Relaxed structures from a DFT study of Ba on Ge's site in GeO2 (P42/mnm)

They can include metastable forms and reference structures, such as a clean host or a free molecule. Learned potentials proposed many of the starting structures, and made any amorphous part.

A periodic cell (BaGe77O156, charge -2), relaxed in r2SCAN with forces of up to 0.14 eV/Å left:
234
Lattice="0 13.235 2.8701 -13.235 0 2.8701 8.8233 4.4117 11.4803" pbc="T T T"
O -5.265 0.849 1.43
O -0.852 5.285 1.426
Ge -2.245 2.3 1.516
O -0.854 1.246 1.996
O -7.472 1.34 2.869
O 1.441 1.332 2.915
O -11.704 1.419 2.871
O -3.168 1.421 2.922
O -5.767 3.06 2.873
Ge -8.812 4.42 2.874
Ge -4.433 4.415 2.888
Ge -0.018 4.424 2.884
O -3.08 5.749 2.878
O 1.358 5.739 2.874
O -7.492 5.759 2.873
O -5.801 7.448 2.873
O -1.371 7.462 2.872
Ge -4.486 8.757 2.874
Ge -0.012 8.824 2.871
O -1.369 11.342 2.872
O -1.524 3.302 2.964
O -9.632 0.868 4.324
Ge -10.993 2.218 4.309
Ge -6.626 2.197 4.311
Ge -2.207 2.211 4.326
Ge 2.219 2.207 4.316
O -3.609 3.549 4.334
O 0.837 3.54 4.313
O -12.39 3.553 4.331
O -7.943 3.566 4.318
O -9.661 5.295 4.316
O -5.304 5.279 4.308
O -0.822 5.325 4.335
Ge -11.027 6.608 4.31
Ge -6.657 6.612 4.318
Ge -2.214 6.611 4.316
Ge 2.2 6.612 4.306
O -3.598 7.917 4.325
O 0.857 7.937 4.301
O -7.985 7.968 4.311
O -5.334 9.63 4.326
O -9.705 9.687 4.308
Ge -2.28 10.878 4.323
Ge -6.623 11.019 4.309
O -3.513 12.382 4.301
O -0.902 9.554 4.366
O 0.919 12.349 4.527
O -5.774 3.056 5.75
O 3.07 3.062 5.749
Ge -8.827 4.411 5.746
Ge -4.438 4.412 5.737
Ge 0 4.413 5.748
O -3.071 5.738 5.745
O 1.356 5.744 5.747
O -10.175 7.473 5.745
O -5.793 7.466 5.746
O 3.047 7.475 5.74
Ge -8.855 8.842 5.743
O -11.928 10.183 5.74
O -7.494 10.175 5.746
O -10.191 11.888 5.739
O -5.743 11.872 5.735
O -1.379 11.859 5.728
Ge -8.845 13.222 5.74
Ge -4.407 13.236 5.744
O -10.156 3.088 5.752
O -1.365 3.082 5.762
O -7.497 5.76 5.751
O -1.361 7.456 5.766
Ge -4.451 8.791 5.751
Ge 0.017 8.785 5.76
O -3.115 10.133 5.776
O 1.373 10.106 5.774
Ge 0.033 13.239 5.82
Ge -6.629 2.193 7.182
O -3.565 3.546 7.16
O 0.867 3.546 7.179
O -7.966 3.551 7.183
O 5.274 3.554 7.175
O 3.534 5.244 7.172
O -9.684 5.271 7.183
O -5.29 5.278 7.153
O -0.848 5.267 7.186
Ge -6.646 6.627 7.179
Ge -2.213 6.602 7.177
Ge 2.213 6.602 7.177
O -3.578 7.94 7.179
O 0.85 7.928 7.197
O -7.99 7.975 7.17
O -9.71 9.692 7.174
O -5.29 9.674 7.178
O -0.859 9.668 7.183
O 3.539 9.683 7.184
Ge -6.626 11.031 7.173
Ge -2.191 11.035 7.175
Ge 2.197 11.026 7.179
Ge -11.081 11.067 7.197
O -7.959 12.372 7.172
O -3.552 12.378 7.18
O -5.297 14.073 7.183
O 0.851 12.362 7.253
O -0.864 14.092 7.279
O -5.763 3.05 8.597
O -1.342 3.056 8.609
Ge -8.825 4.411 8.612
Ge -4.419 4.411 8.566
Ge 0.01 4.4 8.61
Ge 4.425 4.41 8.613
O -3.051 5.747 8.6
O 1.364 5.742 8.612
O -7.495 5.766 8.601
O 5.66 5.831 8.564
O -5.784 7.496 8.595
O -1.357 7.479 8.611
O 3.062 7.467 8.613
Ge -8.853 8.838 8.602
Ge -4.415 8.824 8.605
Ge -0.005 8.817 8.615
Ge 4.404 8.82 8.587
O -7.484 10.172 8.611
O -3.056 10.16 8.599
O 1.341 10.156 8.616
O -10.114 11.846 8.647
O -5.765 11.89 8.601
O -1.351 11.879 8.628
O 3.062 11.881 8.617
Ge -8.823 13.22 8.62
Ge -4.42 13.233 8.61
Ge 4.415 13.225 8.615
O -7.476 14.573 8.621
O -3.079 14.586 8.628
O 1.358 14.58 8.631
Ge -0.004 13.239 8.66
O -5.276 5.266 9.947
O -3.56 3.533 9.973
O 0.889 3.55 10.037
O -0.823 5.274 10.03
Ge -6.618 6.625 10.03
Ge -2.192 6.617 10.04
Ge 2.207 6.606 10.045
Ge 6.583 6.71 9.971
O -8.013 7.961 10.007
O -3.575 7.952 10.041
O 0.86 7.955 10.042
O -5.23 9.741 10.017
O -0.857 9.679 10.045
O 3.537 9.682 10.033
Ge -6.616 11.029 10.039
Ge -2.212 11.02 10.043
Ge 2.195 11.021 10.034
O 5.253 12.345 10.044
O -3.563 12.365 10.043
O -5.277 14.082 10.048
O 3.54 14.071 10.047
O 3.563 5.257 10.054
O 5.223 7.981 10.052
O -7.947 12.378 10.057
O 0.856 12.369 10.072
O -9.654 14.098 10.066
O -0.864 14.094 10.076
Ge -2.214 15.439 10.056
Ge 2.211 15.433 10.053
Ge -4.376 4.412 11.405
O -2.968 5.74 11.44
O -5.934 7.713 11.391
O 5.71 14.541 11.45
Ge 0.007 4.392 11.472
Ge 4.427 4.405 11.484
Ba 8.283 4.598 11.483
O 1.363 5.745 11.476
O 5.797 5.773 11.483
O -1.331 7.498 11.474
O 3.059 7.473 11.478
O 7.467 7.476 11.483
Ge -4.428 8.831 11.47
Ge 0.003 8.818 11.479
Ge 4.371 8.845 11.48
O 5.745 10.149 11.477
O -7.48 10.161 11.47
O -3.055 10.155 11.473
O 1.34 10.161 11.47
O -5.769 11.881 11.482
O -1.354 11.883 11.478
O 3.042 11.862 11.476
Ge -4.421 13.222 11.479
Ge -0.006 13.229 11.496
Ge 4.379 13.193 11.475
O -7.476 14.575 11.497
O -3.066 14.562 11.475
O 1.338 14.582 11.482
O 3.088 16.279 11.487
O -5.26 5.659 12.359
O -0.805 5.278 12.895
Ge -2.167 6.628 12.916
Ge 2.201 6.61 12.916
O -3.564 7.963 12.892
O 0.882 7.976 12.909
O 5.218 7.984 12.909
O -5.26 9.691 12.922
O -0.832 9.704 12.906
O 3.525 9.687 12.925
Ge -6.622 11.008 12.911
Ge -2.197 11.01 12.911
Ge 2.173 11.016 12.908
Ge 6.608 11.016 12.913
O -3.561 12.334 12.897
O 5.226 12.324 12.904
O 0.849 12.368 12.925
O 3.493 14.035 12.897
O 7.925 13.965 12.856
O -5.273 14.073 12.912
O -0.86 14.08 12.911
Ge 6.545 15.288 12.902
Ge -6.603 15.443 12.92
Ge -2.212 15.43 12.911
Ge 2.209 15.425 12.917
O 5.312 16.791 12.926
O -3.047 10.149 14.349
O -5.773 11.859 14.336
O -1.355 11.885 14.348
Ge -4.394 13.19 14.333
O -3.034 14.511 14.317
O -1.285 16.25 14.312
O -1.292 7.55 14.352
Ge -4.402 8.807 14.352
Ge -0.023 13.242 14.361
O 5.583 14.48 14.353
O 1.336 14.577 14.352
O -5.791 16.268 14.368
O 3.084 16.271 14.352
O -3.491 16.757 15.566
O -3.551 12.343 15.792
Ge -2.254 15.474 15.764
O 0.872 16.78 15.788

A periodic cell (BaGe77O156), relaxed in r2SCAN with forces of up to 0.20 eV/Å left:
234
Lattice="0 13.235 2.8701 -13.235 0 2.8701 8.8233 4.4117 11.4803" pbc="T T T"
O -5.288 0.873 1.434
Ge -2.183 2.18 1.445
O -0.867 5.281 1.431
O -0.881 0.875 1.58
O 1.354 1.344 2.856
O -7.488 1.371 2.868
O -3.094 1.358 2.891
O -5.756 3.069 2.869
O -1.364 3.089 2.888
Ge -4.404 4.401 2.855
Ge -0.013 4.43 2.875
O -3.066 5.751 2.866
O 1.343 5.779 2.876
O -5.763 7.455 2.866
O -1.367 7.483 2.871
Ge -0.027 8.819 2.876
O -3.144 10.073 2.879
O -9.711 0.854 4.297
Ge -6.624 2.224 4.308
Ge -2.23 2.225 4.313
Ge 2.191 2.198 4.297
Ge -10.995 2.293 4.293
O -12.361 3.612 4.325
O -7.939 3.583 4.316
O -3.563 3.558 4.302
O 0.855 3.561 4.304
O -9.662 5.301 4.314
O -5.267 5.264 4.295
O -0.86 5.287 4.31
Ge -11.027 6.619 4.307
Ge -6.602 6.594 4.309
Ge -2.225 6.617 4.304
Ge 2.206 6.619 4.307
O -7.938 7.936 4.292
O -3.588 7.931 4.316
O 0.86 7.979 4.301
O -9.629 9.624 4.317
O -5.308 9.656 4.315
O -0.86 9.698 4.319
Ge -6.621 11.025 4.307
Ge -2.315 10.983 4.334
O -3.642 12.352 4.337
O 0.79 12.053 4.747
O -7.492 1.36 5.738
O -10.156 3.078 5.749
O -5.758 3.064 5.745
O -1.359 3.079 5.744
O 3.059 3.06 5.73
Ge -8.816 4.426 5.743
Ge -4.414 4.409 5.727
Ge -0.003 4.416 5.74
O -7.471 5.759 5.746
O -3.066 5.751 5.739
O 1.342 5.768 5.737
O -10.162 7.481 5.745
O -5.769 7.462 5.747
O -1.363 7.481 5.735
O 3.064 7.48 5.743
Ge -8.761 8.758 5.742
Ge -4.44 8.802 5.745
Ge -0.018 8.814 5.746
O -11.885 10.206 5.729
O -7.488 10.16 5.743
O -5.794 11.893 5.75
Ba -12.838 12.836 5.744
Ge -8.82 13.265 5.734
O -3.101 10.134 5.77
O 1.433 10.058 5.787
O -10.206 11.886 5.751
O -1.45 11.908 5.776
Ge -4.442 13.247 5.753
Ge -0.087 13.283 5.851
Ge -6.625 2.208 7.179
Ge -2.205 2.204 7.168
O -3.55 3.55 7.153
O -7.965 3.558 7.177
O 0.856 3.56 7.17
O 5.265 3.553 7.176
O -9.683 5.276 7.177
O -5.27 5.267 7.156
O -0.858 5.279 7.174
O 3.539 5.266 7.168
Ge -6.61 6.6 7.185
Ge -2.213 6.62 7.169
Ge 2.199 6.62 7.176
O -7.947 7.943 7.194
O 0.839 7.948 7.18
O -3.569 7.958 7.178
O -9.633 9.632 7.165
O -5.29 9.678 7.178
O -0.853 9.698 7.175
O 3.571 9.682 7.19
Ge -10.926 10.904 7.225
Ge -6.629 11.03 7.179
Ge -2.231 11.037 7.192
Ge 2.209 11.032 7.199
O -7.987 12.377 7.169
O -3.596 12.374 7.192
O 0.839 12.378 7.229
O -5.297 14.101 7.184
O -0.882 14.123 7.261
O -5.759 3.066 8.604
O -1.342 3.061 8.6
O 3.054 3.064 8.6
Ge -8.83 4.406 8.61
Ge -4.402 4.405 8.564
Ge 0 4.418 8.606
Ge 4.395 4.419 8.605
O -7.489 5.76 8.609
O -3.066 5.766 8.594
O 1.345 5.765 8.61
O 5.738 5.768 8.594
O -5.767 7.482 8.608
O -1.351 7.486 8.601
O 3.068 7.476 8.605
Ge -8.806 8.804 8.635
Ge -4.422 8.829 8.607
Ge -0.002 8.83 8.608
Ge 4.42 8.82 8.621
O -7.49 10.173 8.612
O -3.072 10.175 8.613
O 1.357 10.167 8.617
O -10.134 11.852 8.628
O -5.783 11.896 8.613
O -1.364 11.898 8.625
O 3.07 11.891 8.616
Ge -8.826 13.247 8.608
Ge -4.43 13.241 8.618
Ge 4.415 13.246 8.612
O -3.084 14.592 8.616
O 1.342 14.584 8.616
Ge 0 13.229 8.657
O -3.551 3.568 9.992
O 0.876 3.572 10.035
O -5.294 5.287 9.958
O -0.87 5.266 10.041
O 3.545 5.277 10.048
Ge -6.631 6.629 10.041
Ge -2.21 6.639 10.027
Ge 2.209 6.625 10.041
Ge 6.644 6.592 10.037
O -3.551 7.998 10.03
O 0.868 7.976 10.035
O 5.285 7.952 10.043
O -5.28 9.699 10.037
O -0.851 9.699 10.038
O 3.563 9.677 10.048
Ge -6.628 11.038 10.048
Ge -2.212 11.038 10.05
Ge 2.22 11.025 10.044
O -7.964 12.39 10.047
O -3.567 12.383 10.047
O 5.267 12.377 10.042
O -9.691 14.09 10.044
O 3.545 14.091 10.043
Ge 2.201 15.444 10.041
O -7.962 7.962 10.053
O 0.864 12.369 10.065
O -5.285 14.095 10.051
O -0.861 14.096 10.062
Ge -4.456 4.494 11.37
O -3.081 5.856 11.444
O -1.31 7.51 11.448
Ge 0.015 4.428 11.471
Ge 4.407 4.414 11.486
O 5.779 5.736 11.481
O 1.342 5.775 11.478
O -5.767 7.498 11.461
O 3.073 7.478 11.472
O 7.498 7.455 11.48
Ge -4.423 8.847 11.469
Ge 0.021 8.849 11.47
Ge 4.431 8.807 11.475
O -7.477 10.174 11.481
O -3.071 10.194 11.473
O 1.364 10.172 11.472
O 5.76 10.165 11.474
O -5.767 11.895 11.483
O -1.352 11.899 11.48
O 3.07 11.879 11.473
O 7.466 11.9 11.485
Ge -4.419 13.233 11.484
Ge 0.002 13.232 11.487
Ge 4.4 13.227 11.476
O -7.478 14.591 11.489
O -3.068 14.581 11.473
O 1.336 14.588 11.477
O 5.748 14.567 11.473
O -5.283 5.29 12.77
O -0.873 5.27 12.899
Ge 2.208 6.636 12.91
Ge -2.158 6.724 12.885
O -3.527 8.049 12.886
O 0.89 7.996 12.9
O 5.282 7.951 12.91
O -5.282 9.695 12.917
O -0.836 9.717 12.901
O 3.564 9.673 12.906
Ge -6.621 11.032 12.916
Ge -2.206 11.034 12.914
Ge 2.225 11.016 12.903
Ge 6.605 11.027 12.91
O 5.245 12.348 12.903
O -3.561 12.376 12.918
O 0.877 12.36 12.905
O -5.264 14.103 12.92
O -0.855 14.072 12.912
O 3.523 14.073 12.903
O 7.973 14.12 12.924
Ge -2.204 15.437 12.89
Ge 2.203 15.44 12.91
Ge 6.532 15.406 12.929
Ge -6.608 15.455 12.925
O 5.211 16.77 12.898
O -3.007 6.055 14.31
O -1.251 7.555 14.342
Ge -4.414 8.826 14.345
Ge 0.034 8.863 14.346
O 1.367 10.174 14.344
Ge 0.03 13.205 14.329
Ge 4.373 13.198 14.349
O -3.025 14.544 14.333
O 1.338 14.578 14.348
O -1.232 16.213 14.303
O -3.064 10.188 14.354
O -1.343 11.894 14.352
Ge -4.419 13.234 14.354
O 7.18 16.244 14.392
O -5.755 16.291 14.366
O 3.046 16.298 14.351
O -3.229 16.852 15.345
Ge -2.076 15.334 15.735
O -3.55 12.393 15.796
O 0.844 16.786 15.791

A periodic cell (BaGe77O156, charge -1, atomic moments summing to 0.9 μB), relaxed in r2SCAN:
234
Lattice="0 13.235 2.8701 -13.235 0 2.8701 8.8233 4.4117 11.4803" pbc="T T T"
O -5.265 0.858 1.425
O -0.859 5.269 1.425
Ge -2.3 2.312 1.5
O -0.953 1.108 1.965
O 1.411 1.345 2.894
O -11.609 1.418 2.868
O -7.466 1.351 2.868
O -3.18 1.434 2.918
O -5.758 3.069 2.872
O -1.462 3.214 2.932
Ge -8.793 4.446 2.873
Ge -4.439 4.434 2.89
Ge -0.003 4.425 2.877
O 1.358 5.748 2.87
O -3.074 5.754 2.873
O -1.359 7.465 2.869
Ge -4.464 8.777 2.873
Ge -0.004 8.828 2.869
O -1.4 11.502 2.87
O -9.614 0.879 4.33
Ge -10.949 2.243 4.31
Ge -6.621 2.206 4.31
Ge -2.213 2.211 4.33
Ge 2.212 2.203 4.311
O -12.39 3.537 4.319
O 0.845 3.546 4.309
O -7.934 3.579 4.319
O -3.584 3.568 4.322
O -9.653 5.308 4.319
O -5.295 5.29 4.311
O -0.837 5.303 4.32
Ge -11.022 6.618 4.309
Ge -6.643 6.63 4.318
Ge -2.21 6.617 4.311
Ge 2.204 6.62 4.305
O -3.585 7.929 4.321
O -7.979 7.976 4.312
O 0.86 7.95 4.301
O -5.317 9.645 4.322
O -0.89 9.593 4.343
O -9.698 9.694 4.309
Ge -2.262 10.917 4.314
Ge -6.623 11.019 4.31
O -3.525 12.389 4.309
O 0.895 12.347 4.495
O -5.759 3.061 5.746
O 3.07 3.061 5.741
Ge -8.815 4.426 5.746
Ge -4.426 4.419 5.734
Ge 0.002 4.416 5.743
O -3.065 5.75 5.744
O -7.486 5.772 5.749
O 1.351 5.755 5.741
O -10.175 7.484 5.746
O -5.781 7.478 5.747
O 3.054 7.48 5.741
Ge -8.849 8.845 5.744
Ge -4.437 8.804 5.748
O -11.919 10.191 5.738
O -7.489 10.175 5.746
O -10.192 11.905 5.738
O -5.746 11.875 5.736
O -1.363 11.855 5.744
Ge -8.834 13.233 5.738
Ge -4.419 13.237 5.744
O -10.151 3.096 5.758
O -1.357 3.077 5.755
O -1.352 7.463 5.756
Ge 0.012 8.801 5.752
O -3.103 10.148 5.766
O 1.368 10.126 5.767
Ge 0.052 13.194 5.844
Ge -6.621 2.202 7.179
Ge -2.212 2.21 7.183
O -7.959 3.56 7.181
O -3.558 3.553 7.157
O 0.869 3.554 7.175
O 5.276 3.563 7.175
O 3.531 5.248 7.168
O -9.681 5.278 7.182
O -5.284 5.282 7.152
O -0.849 5.271 7.179
Ge -6.637 6.632 7.177
Ge -2.206 6.612 7.177
Ge 2.21 6.61 7.173
O 0.854 7.943 7.189
O -7.982 7.978 7.17
O -3.567 7.952 7.179
O -9.703 9.698 7.174
O -5.282 9.678 7.18
O -0.86 9.671 7.182
O 3.546 9.686 7.176
Ge -6.623 11.03 7.175
Ge -2.197 11.034 7.178
Ge 2.21 11.022 7.178
Ge -11.067 11.063 7.189
O -7.955 12.374 7.171
O -3.55 12.387 7.178
O -5.296 14.076 7.185
O 0.867 12.359 7.265
O -0.859 14.091 7.258
O -5.758 3.057 8.598
O -1.334 3.058 8.605
Ge -8.827 4.411 8.609
Ge -4.418 4.418 8.56
Ge 0.01 4.409 8.607
Ge 4.411 4.41 8.609
O -7.491 5.768 8.6
O -3.054 5.753 8.598
O 1.362 5.753 8.61
O 5.649 5.842 8.565
O -5.775 7.492 8.599
O -1.351 7.48 8.613
O 3.068 7.475 8.608
Ge -8.841 8.838 8.597
Ge -4.411 8.826 8.607
Ge -0.003 8.822 8.612
Ge 4.398 8.835 8.587
O -7.482 10.176 8.611
O -3.059 10.166 8.604
O 1.348 10.162 8.614
O -10.129 11.864 8.639
O -5.761 11.887 8.607
O -1.35 11.886 8.626
O 3.068 11.885 8.614
Ge -8.812 13.225 8.62
Ge -4.42 13.233 8.612
Ge 4.416 13.234 8.613
O -7.468 14.581 8.622
O -3.077 14.588 8.625
O 1.353 14.583 8.626
Ge -0.009 13.246 8.662
O -3.541 3.53 9.956
O 0.887 3.554 10.035
O -5.269 5.266 9.963
O -0.829 5.275 10.032
Ge -6.624 6.623 10.023
Ge -2.197 6.613 10.04
Ge 2.209 6.617 10.043
Ge 6.528 6.721 9.983
O -7.993 7.976 10.017
O -3.568 7.956 10.043
O 0.867 7.967 10.04
O -5.243 9.715 10.031
O -0.851 9.689 10.042
O 3.534 9.698 10.028
Ge -6.614 11.026 10.042
Ge -2.209 11.025 10.044
Ge 2.194 11.037 10.033
O -3.56 12.366 10.043
O 5.262 12.36 10.042
O -5.275 14.085 10.049
O 3.544 14.082 10.045
Ge 2.21 15.438 10.047
O 3.563 5.266 10.053
O 5.22 8.004 10.055
O -7.947 12.378 10.057
O 0.855 12.377 10.069
O -9.661 14.098 10.059
O -0.864 14.1 10.073
Ge -4.357 4.367 11.375
O -5.875 7.627 11.418
Ge 0.017 4.398 11.469
Ge 4.414 4.394 11.482
Ba 8.397 4.737 11.479
O -2.995 5.754 11.454
O 1.369 5.756 11.472
O 5.797 5.763 11.481
O 7.47 7.449 11.481
O -1.325 7.507 11.463
O 3.067 7.485 11.475
Ge -4.413 8.831 11.475
Ge 0.014 8.834 11.475
Ge 4.355 8.875 11.479
O -7.477 10.163 11.475
O -3.053 10.159 11.479
O 1.348 10.176 11.47
O 5.745 10.161 11.476
O -5.761 11.878 11.481
O -1.354 11.893 11.477
O 3.05 11.878 11.473
Ge -4.415 13.226 11.478
Ge -0.004 13.235 11.495
Ge 4.391 13.208 11.475
O -7.477 14.583 11.49
O -3.059 14.566 11.474
O 1.34 14.586 11.478
O 5.722 14.557 11.457
O 3.08 16.284 11.483
O -5.349 5.53 12.384
O -0.787 5.289 12.886
Ge 2.203 6.622 12.914
Ge -2.123 6.653 12.909
O -3.563 7.948 12.901
O 0.891 7.992 12.905
O 5.215 8.009 12.904
O -5.268 9.676 12.922
O -0.824 9.719 12.901
O 3.524 9.705 12.926
Ge -6.619 11.019 12.913
Ge -2.194 11.021 12.913
Ge 2.181 11.04 12.908
Ge 6.611 11.025 12.912
O -3.558 12.347 12.902
O 5.238 12.338 12.904
O 0.852 12.379 12.924
O 7.936 14.003 12.875
O -5.272 14.076 12.91
O -0.853 14.087 12.914
O 3.508 14.052 12.899
Ge 6.563 15.326 12.907
Ge -6.608 15.443 12.915
Ge -2.194 15.426 12.907
Ge 2.209 15.426 12.914
O 5.299 16.798 12.915
O -1.269 7.582 14.35
O -3.045 10.155 14.35
O -5.763 11.865 14.34
O -1.351 11.894 14.349
Ge -4.397 13.206 14.338
O -3.038 14.532 14.32
O -5.775 16.267 14.349
O -1.3 16.269 14.318
Ge -4.395 8.815 14.351
O 1.345 10.19 14.354
O 3.035 11.879 14.354
Ge -0.016 13.246 14.363
O 5.623 14.496 14.351
O 1.339 14.582 14.35
O 3.08 16.274 14.35
O -3.514 16.755 15.593
O -3.548 12.357 15.789
Ge -2.241 15.471 15.767
O 0.875 16.782 15.786

A periodic cell (BaGe77O156, charge +1, atomic moments summing to 0.9 μB), relaxed in r2SCAN with forces of up to 0.38 eV/Å left:
234
Lattice="0 13.235 2.8701 -13.235 0 2.8701 8.8233 4.4117 11.4803" pbc="T T T"
O -5.281 0.87 1.435
Ge -2.184 2.184 1.445
O -0.866 5.277 1.433
O -0.88 0.873 1.581
O -7.487 1.366 2.868
O -3.088 1.355 2.889
O 1.356 1.353 2.862
O -10.077 3.13 2.864
O -5.756 3.067 2.868
O -1.36 3.087 2.888
Ge -4.404 4.402 2.857
Ge -0.01 4.429 2.878
O -7.456 5.76 2.865
O -3.065 5.752 2.866
O 1.344 5.779 2.876
O -5.761 7.455 2.866
O -1.363 7.483 2.871
Ge -0.023 8.817 2.874
O -3.131 10.076 2.877
O -9.715 0.851 4.298
Ge -6.622 2.22 4.307
Ge -2.228 2.225 4.316
Ge 2.194 2.199 4.307
Ge -10.984 2.294 4.31
O -12.353 3.611 4.324
O -7.943 3.578 4.313
O -3.561 3.557 4.3
O 0.858 3.562 4.306
O -9.665 5.294 4.314
O -5.266 5.264 4.295
O -0.859 5.286 4.31
Ge -11.024 6.62 4.307
Ge -6.6 6.594 4.309
Ge -2.221 6.616 4.304
Ge 2.209 6.62 4.308
O -7.937 7.935 4.292
O -3.582 7.936 4.313
O 0.862 7.983 4.301
O -9.626 9.623 4.318
O -5.301 9.66 4.314
O -0.854 9.707 4.314
Ge -6.622 11.023 4.306
Ge -2.305 10.975 4.34
O -3.633 12.345 4.331
O 0.826 12.09 4.744
O -7.491 1.358 5.736
O -5.759 3.064 5.741
O -1.357 3.08 5.745
O 3.062 3.061 5.735
Ge -8.811 4.427 5.745
Ge -4.413 4.408 5.726
Ge -0.001 4.417 5.742
O -7.469 5.758 5.744
O -3.066 5.753 5.736
O 1.344 5.769 5.738
O -10.159 7.478 5.744
O -5.766 7.463 5.745
O -1.359 7.484 5.733
O 3.067 7.48 5.744
Ge -8.759 8.757 5.742
Ge -4.437 8.8 5.745
Ge -0.014 8.814 5.747
O -11.891 10.216 5.731
O -7.484 10.159 5.743
O -10.216 11.892 5.749
O -5.789 11.892 5.747
Ge -8.817 13.261 5.736
O -10.152 3.08 5.758
O -3.098 10.135 5.772
O 1.427 10.071 5.784
O -1.438 11.903 5.773
Ba -12.853 12.85 5.751
Ge -4.438 13.244 5.753
Ge -0.081 13.287 5.857
Ge -6.623 2.208 7.176
Ge -2.204 2.203 7.169
O -3.549 3.549 7.151
O -7.962 3.558 7.177
O 0.858 3.561 7.173
O 5.266 3.553 7.175
O -9.681 5.277 7.177
O -5.269 5.267 7.155
O -0.856 5.28 7.174
O 3.542 5.268 7.168
Ge -6.607 6.6 7.185
Ge -2.21 6.62 7.167
Ge 2.202 6.619 7.177
O -7.945 7.942 7.194
O 0.844 7.95 7.18
O -3.567 7.957 7.177
O -9.63 9.629 7.164
O -5.288 9.677 7.177
O -0.852 9.697 7.175
O 3.57 9.679 7.19
Ge -10.916 10.903 7.225
Ge -6.627 11.027 7.18
Ge -2.226 11.034 7.195
Ge 2.211 11.031 7.2
O -7.987 12.375 7.169
O -3.591 12.372 7.19
O 0.843 12.38 7.23
O -5.294 14.099 7.183
O -0.882 14.122 7.262
O -5.758 3.065 8.6
O -1.342 3.062 8.6
O 3.056 3.065 8.604
Ge -8.828 4.407 8.609
Ge -4.4 4.404 8.562
Ge 0 4.417 8.608
Ge 4.396 4.419 8.604
O -7.488 5.761 8.608
O -3.065 5.764 8.592
O 1.346 5.763 8.611
O 5.74 5.766 8.596
O -5.766 7.483 8.608
O -1.35 7.485 8.601
O 3.07 7.474 8.608
Ge -8.804 8.803 8.635
Ge -4.419 8.828 8.607
Ge -0.001 8.828 8.608
Ge 4.418 8.821 8.621
O -7.487 10.171 8.613
O -3.071 10.173 8.616
O 1.357 10.165 8.618
O -10.127 11.849 8.63
O -5.78 11.894 8.612
O -1.36 11.896 8.627
O 3.072 11.889 8.618
Ge -8.823 13.244 8.611
Ge -4.427 13.239 8.618
Ge 4.415 13.244 8.611
O -3.083 14.591 8.616
O 1.343 14.584 8.62
Ge 0.002 13.228 8.66
O -3.554 3.566 9.993
O 0.875 3.568 10.038
O -5.295 5.288 9.958
O -0.869 5.266 10.043
O 3.548 5.277 10.048
Ge -6.631 6.628 10.039
Ge -2.209 6.634 10.024
Ge 2.206 6.623 10.041
Ge 6.64 6.594 10.038
O -3.55 7.992 10.033
O 0.869 7.975 10.037
O 5.286 7.952 10.046
O -5.28 9.695 10.039
O -0.85 9.696 10.04
O 3.563 9.675 10.05
Ge -6.626 11.036 10.048
Ge 2.218 11.023 10.045
O -7.961 12.388 10.048
O -3.565 12.379 10.047
O 5.267 12.374 10.042
O -9.69 14.089 10.044
O -5.284 14.092 10.05
O 3.546 14.09 10.043
Ge 2.202 15.443 10.044
O -7.96 7.961 10.056
Ge -2.209 11.036 10.051
O 0.866 12.368 10.068
O -0.86 14.095 10.063
Ge -4.461 4.489 11.365
O -3.077 5.846 11.449
O -1.311 7.506 11.447
Ge 0.012 4.425 11.47
Ge 4.403 4.413 11.484
O 5.78 5.735 11.483
O 1.342 5.771 11.482
O -5.763 7.492 11.465
O 3.073 7.475 11.474
O 7.501 7.454 11.48
Ge -4.421 8.844 11.47
Ge 0.021 8.847 11.471
Ge 4.428 8.809 11.476
O -7.476 10.171 11.483
O -3.07 10.187 11.477
O 1.365 10.169 11.475
O 5.762 10.165 11.476
O -5.764 11.892 11.483
O -1.35 11.895 11.482
O 3.072 11.876 11.475
Ge -4.418 13.233 11.483
Ge 0.002 13.232 11.489
Ge 4.397 13.224 11.475
O -7.479 14.589 11.484
O -3.068 14.58 11.472
O 1.34 14.585 11.479
O 5.745 14.564 11.463
O -5.282 5.289 12.772
O -0.883 5.264 12.904
Ge 2.207 6.632 12.911
Ge -2.15 6.716 12.881
O -3.523 8.04 12.893
O 0.886 7.991 12.902
O 5.283 7.951 12.909
O -5.281 9.688 12.918
O -0.839 9.71 12.904
O 3.564 9.673 12.907
Ge -6.62 11.034 12.915
Ge -2.204 11.034 12.914
Ge 2.224 11.015 12.905
Ge 6.608 11.028 12.912
O -3.56 12.372 12.916
O 0.877 12.359 12.907
O 5.249 12.353 12.904
O -5.265 14.101 12.919
O -0.853 14.074 12.912
O 3.529 14.076 12.906
O 7.974 14.123 12.922
Ge -2.204 15.436 12.889
Ge 2.202 15.439 12.911
Ge 6.531 15.394 12.912
Ge -6.609 15.453 12.914
O 5.213 16.764 12.9
O -3.023 6.061 14.322
Ge -4.413 8.83 14.349
Ge 0.033 8.861 14.346
Ge 0.03 13.205 14.329
Ge 4.374 13.2 14.349
O -3.023 14.539 14.331
O 1.341 14.576 14.349
O -1.247 16.22 14.308
O -3.065 10.188 14.354
O -5.765 11.898 14.356
O -1.34 11.891 14.353
Ge -4.416 13.232 14.351
O -5.764 16.291 14.36
O 3.046 16.3 14.352
O 7.175 16.257 14.38
O -3.271 16.817 15.354
Ge -2.076 15.325 15.736
O -3.548 12.394 15.795
O 0.841 16.785 15.792
